Calculated properties

Within r2SCAN, Ba3Zr2O7 (I4/mmm) is found to have a cell volume per atom of 16.1 Å³/atom.

Within PBE, strontium metatantalate (SrTa2O6) (Pbam) is found to have a cell volume per atom of 13.8 Å³/atom. When SrTa2O6 (Pnma) is measured, the volume is 13.12 Å³/atom (diffraction).

Within r2SCAN+rVV10, GdO(OH) (P21) is found to have a cell volume per atom of 11.4 Å³/atom.

La5Pt2Sn (I4/mcm) (no spin) was studied in PBE, where its cell volume per atom equals 29.9 Å³/atom.